DFT results

DFT-r2SCAN predicts that MnCoB3 [Cmcm, No. 63] has a calculated Eg of 0.00 eV.
r²SCAN+rVV10 gives AuI2 [C2/m] a calculated Eg of 0.00 eV.
HSE06+D3 gives Si2Te [P2/c, No. 13] a calculated Eg of 0.10 eV.
r²SCANh predicts that chalcopyrite copper gallium telluride has a calculated Eg of 1.33 eV. In experiments on it, the band gap is 1.23 eV (chalcopyrite).
DFT-HSE06 gives X2-yttrium orthosilicate [C2/c, No. 15] a calculated Eg of 6.51 eV. Experiment gives Y2SiO5 (C2/c) an optical gap of 6.69 eV (8 K).
DFT-r2SCAN gives Ca6Pd2Ag [P-31m, No. 162] a calculated Eg of 0.00 eV.
DFT-HSE06 predicts that Sr5Nb5O17 [Pnnm, No. 58] has a calculated Eg of 0.00 eV.
DFT-r2SCAN predicts that Zr2GaN [P63/mmc, No. 194] has a calculated Eg of 0.00 eV.
r²SCANh gives Ga4GeSb2Se [I-42m, No. 121] a calculated Eg of 0.79 eV.
GW (G0W0@r²SCAN) predicts that MgAl2Te4 [I-4] (start: r²SCAN) has a calculated Eg of 3.54 eV.
r²SCAN+rVV10 predicts that Ge3AsP2 [C2/m, No. 12] has a calculated Eg of 0.71 eV.
G0W0 with spin-orbit coupling predicts that ordered Cd0.5Zn0.5Te [I-42d, No. 122] has a calculated Eg of 1.83 eV.
DFT-r2SCAN gives Cu3Zr3Te8 [R-3m, No. 166] a calculated Eg of 0.00 eV.
DFT-HSE06 predicts that AcSiSe3 [P21/c, No. 14] has a calculated Eg of 3.24 eV.
DFT-r2SCAN predicts that Li4ReO5 [I4/m, No. 87] has a calculated Eg of 0.00 eV.
DFT-HSE06 gives chalcopyrite AgGaS2 [I-42d] a calculated Eg of 2.29 eV. In the lab, AgGaS2 (I-42d) shows a band gap of 2.7 eV (300 K, thermal gap).
DFT-HSE06 predicts that pyrochlore dysprosium stannate (remark: 4f levels left out) has a calculated Eg of 4.60 eV.
DFT-HSE06 gives LuCd4O(BO3)3 [Cm, No. 8] a calculated Eg of 3.73 eV.
DFT-HSE06 gives Cu3BSe4 [I-42m, No. 121] a calculated Eg of 0.00 eV.
HSE06+D3 predicts that Pb2Sb2Te5 [P-3m1, No. 164] has a calculated Eg of 0.48 eV.
r²SCAN+rVV10 gives Rb2Sb4S7 [P21/c] a calculated Eg of 1.46 eV.
an optimally tuned hybrid with spin-orbit coupling predicts that In2AlN3 [P63mc, No. 186] has a calculated Eg of 1.60 eV.
DFT-r2SCAN predicts that Y8Ge5Se [I-4] has a calculated Eg of 0.00 eV.
r²SCAN+rVV10 predicts that V5GaC2 [Cmcm] (no spin) has a calculated Eg of 0.00 eV.